Compound & Symmetry & System & observed & Functional & Remark & Result \\
\hline
Pt$_3$PdSi$_4$ & Pm & +1.5% [100] uniaxial strain, lateral dimensions fixed & - & PBEsol & - & ⟨d$_{NN}$⟩ 2.432 Å; distance from platinum to the closest atom in its first coordination shell 2.423 Å; maximum first-shell bond length around platinum 2.920 Å \\
SrSn$_3$O$_4$ & - & sheet & - & HSE06 & doubtful & EA 3.60 eV \\
TaNbV$_2$O$_{10}$ & Pm & - & - & r²SCAN & - & E$_{form}$ -2.70 eV per atom \\
hexagonal-diamond germanium & P6$_3$/mmc & - & - & PET-MAD-S 1.6 (machine-learned potential) & - & elastic modulus C$_{44}$ 30.95 GPa \\
Li$_{13}$Sn$_5$ & P$\bar{3}$m1 & pressurized to 3 GPa & - & r²SCAN & - & electronic density of states near the Fermi level (within about 0.4 eV) 0.167 states/eV per atom \\
CsLiSnN$_2$ & P$\bar{4}$m2 & +0.5% (001) biaxial strain & - & PBEsol & - & perpendicular strain ε$_⊥$ along the (001) normal -0.323 % \\
ErZn$_5$ & P6/mmm & - & - & PBEsol & - & net magnetic moment μ 0.40 μB/atom \\
Mg$_6$Zn$_2$CN & P4/mmm & +1.6% (100) biaxial strain & - & PBE & - & electronic density of states near the Fermi level (within about 0.2 eV) 0.330 states/eV per atom; energy relative to the unstrained structure 3.076 meV per atom; average in-plane stress (tensile positive) 1.892 GPa \\
Ba$_2$PbZr$_3$O$_9$ & P4/mmm & pressurized to 5 GPa & - & BLYP & doubtful & harmonic average of the effective mass of holes over crystal directions 1.648 mₑ \\
titanium orthosilicate & F$\bar{4}$3m & same cell size and shape as ZrSiO$_4$ & - & SevenNet-0 (machine-learned potential) & - & K$_0$ 61 GPa \\
WVC2 & Pmm2 & +3% biaxial strain in the (001) plane, other dimensions held & - & optB88-vdW & - & electronic density of states near the Fermi level (within about 0.2 eV) 0.804 states/eV per atom; average Fermi velocity 2.805 10⁵ m/s; energy relative to the unstrained structure 42.90 meV per atom; average in-plane stress (tensile positive) 21.51 GPa \\
Al2AsP & R3m & - & - & PBEsol0 & - & calculated energy gap 2.65 eV \\
InBP$_2$ & P$\bar{3}$m1 & - & - & PET-OMat-S (machine-learned potential) & - & atomic volume 18.0 Å³/atom \\
B2 ScAg & Pm-3m & - & - & PBE & - & elastic modulus C$_{44}$ 43.14 GPa; Voigt-Reuss-Hill Poisson ratio ν$_{VRH}$ 0.344; polycrystalline P-wave velocity 4.356 km s⁻¹; transverse elastic wave velocity in the polycrystal 2.123 km s⁻¹; Debye temperature Θ$_D$ from the average sound velocity 260.2 K \\
tetragonal germanium disulphide & I$\bar{4}$2d & - & volume = 22.88 Å³/atom (diffraction) & PET-OMAD-S (machine-learned potential) & - & atomic volume 23.4 Å³/atom \\
zinc-blende GaN & F-43m & - & electronic permittivity = 5.35 (zinc blende, single crystal, 300 K) & PBEsol & - & average high-frequency dielectric constant 5.937 \\